Experimentally, NiWO4 (P2/c) has an ordered moment of 2.25 μB (for Ni, by neutron diffraction, on a single crystal). r2SCAN+U predicts that tetragonal nickel tungstate (P-42_1m, #113) has a largest atomic magnetic moment of 1.68 Bohr magnetons, a spontaneous magnetization of 0.00 T and a lowest energy among non-FM spin configurations, referenced to FM of -1 meV per magnetic atom.

r2SCAN+U gives tetragonal potassium pentafluoromanganate(III) (P4/mmm, #123) a largest atomic magnetic moment of 3.28 Bohr magnetons, a spontaneous magnetization of 0.00 T and a lowest energy among non-FM spin configurations, referenced to FM of -48 meV per magnetic atom.

r2SCAN+U predicts that orthorhombic rubidium manganese fluoride (Rb5Mn6F17) (Immm, #71) has a largest atomic magnetic moment of 4.27 Bohr magnetons, a spontaneous magnetization of 0.00 T and a lowest energy among non-FM spin configurations, referenced to FM of -26 meV per magnetic atom.

r2SCAN predicts that cubic Ti-Re-Fe-Al compound TiReFeAl (F-43m, #216) has a largest atomic magnetic moment of 2.47 Bohr magnetons, a spontaneous magnetization of 0.00 T, an unsigned degree of spin polarisation at EF of 0.0 % and a lowest energy among non-FM spin configurations, referenced to FM of -7 meV per magnetic atom.

PBE predicts that hexagonal Lu-Ni compound LuNi5 (P6/mmm, #191) has a largest atomic magnetic moment of 0.41 Bohr magnetons, a spontaneous magnetization of 0.23 T, an unsigned degree of spin polarisation at EF of 40 % and a lowest energy among non-FM spin configurations, referenced to FM of 7 meV per magnetic atom.

r2SCAN+U predicts that monoclinic CuFeO(SO4) (C2/c, #15) has a largest atomic magnetic moment of 3.43 Bohr magnetons, a spontaneous magnetization of 0.00 T and a lowest energy among non-FM spin configurations, referenced to FM of -33.2 meV per magnetic atom.

r2SCAN predicts that Ba6YCu3 (P-3m1) has a largest atomic magnetic moment of 0.07 Bohr magnetons, a spontaneous magnetization of 0.01 T, an unsigned degree of spin polarisation at EF of 35 % and a lowest energy among non-FM spin configurations, referenced to FM of 71 meV per magnetic atom.

Experimentally, MnS (α, Fm-3m) has an ordered moment of 5 μB (for Mn, 4.2 K). r2SCAN+rVV10 predicts that MnS (R-3m) has a largest atomic magnetic moment of 4.01 Bohr magnetons, a spontaneous magnetization of 0.00 T and a lowest energy among non-FM spin configurations, referenced to FM of -281.6 meV per magnetic atom.

r2SCAN gives Co2(AsO4)F (I41/amd) a largest atomic magnetic moment of 2.57 Bohr magnetons, a spontaneous magnetization of 0.00 T and a lowest energy among non-FM spin configurations, referenced to FM of -16 meV per magnetic atom.

r2SCAN+rVV10 gives orthorhombic vanadium oxyhydroxide (Pmn2_1, #31) a largest atomic magnetic moment of 1.54 Bohr magnetons, a spontaneous magnetization of 0.72 T, an unsigned degree of spin polarisation at EF of 100 % and a lowest energy among non-FM spin configurations, referenced to FM of 20 meV per magnetic atom.

r2SCAN predicts that monoclinic tungsten cobalt nickel silicide (W2CoNiSi2) (C2/m, #12) has a largest atomic magnetic moment of 0.42 Bohr magnetons, a spontaneous magnetization of 0.08 T, an unsigned degree of spin polarisation at EF of 13 % and a lowest energy among non-FM spin configurations, referenced to FM of 0.0 meV per magnetic atom.

r2SCAN predicts that WBO4 (I41/amd) has a largest atomic magnetic moment of 0.43 Bohr magnetons, a spontaneous magnetization of 0.00 T and a lowest energy among non-FM spin configurations, referenced to FM of -84 meV per magnetic atom.

r2SCAN gives rhombohedral calcium lanthanum titanium oxide (CaLaTi2O6) (R32, #155) a largest atomic magnetic moment of 0.20 Bohr magnetons, a spontaneous magnetization of 0.06 T, an unsigned degree of spin polarisation at EF of 15 % and a lowest energy among non-FM spin configurations, referenced to FM of 5 meV per magnetic atom.

r2SCAN+rVV10 predicts that rhombohedral Mn5SbTe8 (R-3m, #166) has a largest atomic magnetic moment of 4.39 Bohr magnetons, a spontaneous magnetization of 0.00 T and a lowest energy among non-FM spin configurations, referenced to FM of -129 meV per magnetic atom.

r2SCAN gives tetragonal V-Mo-Mn compound VMoMn (I4mm, #107) a largest atomic magnetic moment of 2.91 Bohr magnetons, a spontaneous magnetization of 0.00 T and an unsigned degree of spin polarisation at EF of 0.0 %.

r2SCAN+U gives rhombohedral strontium cobalt technetium oxide (SrCoTc2O6) (R3, #146) a largest atomic magnetic moment of 2.61 Bohr magnetons, a spontaneous magnetization of 0.30 T and a lowest energy among non-FM spin configurations, referenced to FM of -185 meV per magnetic atom.

Experimentally, Fe3Ge (Pm-3m) has an ordered moment of 2.2 μB (for Fe, magnetization and Mossbauer spectroscopy) and a net moment of 1.65 μB/atom (by magnetisation measurements). r2SCAN gives cubic iron germanide (Fe3Ge) (Pm-3m, #221) a largest atomic magnetic moment of 2.73 Bohr magnetons, a spontaneous magnetization of 1.85 T, an unsigned degree of spin polarisation at EF of 19 % and a lowest energy among non-FM spin configurations, referenced to FM of 157.4 meV per magnetic atom.

r2SCAN+U gives orthorhombic calcium vanadium oxide (Ca2VO4) (Cmce, #64) (remark: the magnetic order is undecided) a largest atomic magnetic moment of 0.76 Bohr magnetons, a spontaneous magnetization of 0.00 T and a lowest energy among non-FM spin configurations, referenced to FM of -1 meV per magnetic atom.

PBE predicts that monoclinic zinc nickel manganese oxide (ZnNiMn3O8) (Cm, #8) has a largest atomic magnetic moment of 2.41 Bohr magnetons, a spontaneous magnetization of 0.61 T and a lowest energy among non-FM spin configurations, referenced to FM of -87 meV per magnetic atom.

r2SCAN+rVV10 gives trigonal Mg2MnPBr3 (P3m1, #156) a largest atomic magnetic moment of 3.71 Bohr magnetons, a spontaneous magnetization of 0.00 T and a lowest energy among non-FM spin configurations, referenced to FM of -423 meV per magnetic atom.

r2SCAN+U gives monoclinic cobalt platinum oxide (CoPt2O3) (C2, #5) a largest atomic magnetic moment of 2.56 Bohr magnetons, a spontaneous magnetization of 0.26 T, an unsigned degree of spin polarisation at EF of 1 % and a lowest energy among non-FM spin configurations, referenced to FM of 290.1 meV per magnetic atom.

r2SCAN+rVV10 predicts that monoclinic tantalum niobium tungsten sulfide (TaNb2WS8) (Cm, #8) has a largest atomic magnetic moment of 0.13 Bohr magnetons, a spontaneous magnetization of 0.05 T, an unsigned degree of spin polarisation at EF of 8 % and a lowest energy among non-FM spin configurations, referenced to FM of 7.2 meV per magnetic atom.

r2SCAN predicts that hexagonal lithium cobalt nitride (Li5Co3N3) (P-62m, #189) has a largest atomic magnetic moment of 1.70 Bohr magnetons, a spontaneous magnetization of 0.00 T, an unsigned degree of spin polarisation at EF of 0.0 % and a lowest energy among non-FM spin configurations, referenced to FM of -412 meV per magnetic atom.

r2SCAN+U gives monoclinic sodium thallium iron oxide (NaTl2FeO6) (P2_1/c, #14) a largest atomic magnetic moment of 2.68 Bohr magnetons, a spontaneous magnetization of 0.00 T and a lowest energy among non-FM spin configurations, referenced to FM of -6 meV per magnetic atom.